First-principles data

As measured, unstrained SnS2 (4-layer polytype, P63mc) has a band gap of 2.22 eV (optical absorption). We ran GW (G0W0 from PBE) on 4H-tin(IV) sulfide (+0.8% equibiaxial strain in (0001)) and found that its calculated band gap is 1.83 eV.

When trigonal AlBNAs (#156) is calculated with r2SCAN meta-GGA, the hole mass (harmonic mean over directions) is 0.306 m_e, the shear modulus (Hill average) is 113.6 GPa, the Young's modulus (Hill average) is 275.2 GPa, the elastic constant C11 is 357.8 GPa and the elastic constant C12 is 76.18 GPa.